DFT results

compound; space group; case; theory; remark; result; experiment
Sc4AsSb3; Cmmm; -; r2SCAN+D3(BJ); -; electronic density of states near the Fermi level (within about 0.4 eV) 0.163 states/eV per atom; -
ordered Zr0.5Ti0.5Te0.5SeS0.5; #10; -; MACE-MPA-0 (machine-learned potential); doubtful: it includes the strain energy of another functional's geometry; ΔEf -1.15 eV atom⁻¹; -
Sr2PdAg(1 1 0) surface; #123; 10.6 Å film; PET-OMAD-S (machine-learned potential); -; surface energy per unit area 0.50 J/m²; -
LaIrPd; #74; -; r2SCAN; -; "electronic density of states near the Fermi level (within about 0.4 eV) 0.626 states/eV per atom; modulus of rigidity (Hill average) 45.35 GPa; Hill Young's modulus EH 123.5 GPa; νH 0.362; longitudinal wave velocity of the polycrystalline aggregate 4.091 km/s; vt (polycrystal) 1.903 km/s"; -
Ba2Pt5Cu5; Pmmm; neutral Cu vacancy (next to 4 Cu and 4 Pt), 24-atom cell, from the pure elements; r2SCAN; -; ΔEf 1.47 eV; -
Li2CaI4(1 1 0) surface; #12; 8.6 Å film; HSE06; -; CBM depth below vacuum 2.23 eV; -
Cs2NbSeCl5; I4mm; Br substituting for Se, 1 in 4; PBEsol; -; "cell spin magnetic moment 1 μ_B; largest single-site spin moment (m_max) 0.551 μ_B"; -
ZrCoSi3; Cmmm; (100) surface, 5.7 Å film; HSE06; -; electronic density of states near the Fermi level (within about 0.2 eV) 0.534 states/eV per atom; -
CaScCu2Ge2; #164; -; vdW-DF3-opt1; -; electronic density of states near the Fermi level (within about 0.2 eV) 0.420 states/eV per atom; -
Ta3TiVC5; #160; neutral tantalum monovacancy (site 2 of 3), 40-atom cell; HSE06; doubtful: the cells may differ in a second way, such as a distortion that only some of them made, so their differences needn't come from the stated change; electronic density of states near the Fermi level (within about 0.4 eV) 0.242 states/eV per atom; -
Mg2ScCu; #99; zinc substituting for magnesium (4-fold site), 25% Zn; PBEsol; -; electronic density of states near the Fermi level (within about 0.4 eV) 0.645 states/eV per atom; -
NaCrF6(0 0 1) surface; #225; 12.2 Å film; r2SCAN; -; net spin moment 0.12 μ_B/atom; -
Tl2HgSiSe4; #121; neutral silicon antisite on the mercury site, 32-atom cell, from the pure elements; PBEsol; -; ΔEf 0.91 eV; -
Mn3N2; -; slab cut parallel to the (101) plane, about 11 Å thick, with Fe for the outermost Mn; HSE03; -; largest single-site spin moment (m_max) 3.513 μ_B; -
Ti6PtIn; Pm-3; neutral In-on-Ti antisite, 32-atom cell, from the pure elements; SevenNet-l3i5 (machine-learned potential); -; ΔEf 0.37 eV; -
CaMg5Se6; C2/m; neutral Mg vacancy (site 3 of 3), 36-atom cell, from the pure elements; HSE06; doubtful: it includes the strain energy of another functional's geometry; ΔEf 5.48 eV; -
BaPtGe3; #42; -; r2SCAN; -; volume per atom 21.6 Å³ per atom; BaPtGe3 (I4mm): volume 21.31 Å³/atom (293 K, diffraction)
BaAsP2; P-1; -; rVV10; doubtful: it includes the strain energy of another functional's geometry; ΔEf -0.67 eV atom⁻¹; -
K3Au3As2; #166; lead substituting for gold, 1 in 12; WC; doubtful: it includes the strain energy of another functional's geometry; energy of substitution 1.51 eV; -
Sr2Pt3AuGa4; C222; Ge substituting for Ga (site 1 of 3), 1 in 12; PBEsol; -; energy of substitution 0.08 eV; -
LaCoO3(0 0 1) surface; #62; 8.1 Å film; r2SCAN; -; "electronic density of states near the Fermi level (within about 0.2 eV) 0.227 states/eV per atom; spin polarization near the Fermi level -58.86 %; largest single-site spin moment (m_max) 2.203 μ_B"; -
MgZn5S4Se2; #156; neutral selenium antisite on the sulfur site (site 1 of 4), 36-atom cell; DD-PBE0; -; "theoretical largest Eg near the Fermi energy 2.877 eV; theoretical HOMO-LUMO energy gap ΔEHL 2.877 eV"; -
Mg5Zr4(1 0 1) surface; #139; 7.6 Å film; rMS-RPBEl; -; E_vac − EF 3.52 eV; -
NaNiO2; #14; -; HSE06; -; volume per atom 9.8 Å³ per atom; NaNiO2 (C2/m): volume 9.98 Å³/atom (diffraction)
Cr2TeO6(0 0 1) surface; #136; 4.6 Å film; SevenNet-l3i5 (machine-learned potential); -; surface energy per unit area 1.91 J/m²; -
AgCu5; Amm2; -; EAM (force field); -; volume per atom 12.9 Å³ per atom; -
Zr2ZnC; -; slab cut parallel to the (001) plane, about 9 Å thick (on the ordered crystal's own axes), with Li for the outermost Zn; r2SCAN; -; theoretical VBM–CBM gap 0.00 eV; -
Mg2SnZnO4; #6; -; MACE-MPA-0 (machine-learned potential); -; bulk elastic modulus 73 GPa; -
La2Ni2Ga; C2/c; In substituting for Ga, 1 in 6; LDA; doubtful: it includes the strain energy of another functional's geometry; energy of substitution 0.32 eV; -
BaBi2O6; P-31m; (10-11) surface, 14.8 Å film; HSE06; -; CBM depth below vacuum 5.10 eV; -
Si2N2O; Cmc21; Nb substituting for Si, 1 in 16; WC; -; cell spin magnetic moment 1 μ_B; -
C15 TaV2; -; -; BLYP; -; electronic density of states near the Fermi level (within about 0.4 eV) 1.274 states/eV per atom; -